Simulation summary

GFN1-xTB (tight binding) gives 4H-germanium in P63/mmc an average volume per atom of 24 A^3/atom. Measurements on Ge (Fd-3m) find a volume of 22.63 Å³/atom (298 K, diffraction).
SevenNet-0 (machine-learned potential) gives orthorhombic Pb2MgSe2Te in Immm an average volume per atom of 28 A^3/atom.
r²SCAN gives rhombohedral sodium bismuth sulfide (NaBiS2) in R-3m an average volume per atom of 30 A^3/atom.
LDA predicts that monoclinic Ta2W2Ru in C2/m has an average volume per atom of 16 A^3/atom.
optPBE-vdW gives monoclinic NaLi3Be2S4 in Cm an average volume per atom of 16 A^3/atom.
r²SCAN gives Cu5Sn in P2/m an average volume per atom of 13 A^3/atom.
r2SCAN+rVV10+SOC gives In2Al2N3Sb in Pmm2 an average volume per atom of 18 A^3/atom.
PET-OMAD-S (machine-learned potential) predicts that rhombohedral ordered Sn0.1875Si0.3125Ge0.5 in R3m has an average volume per atom of 24 A^3/atom.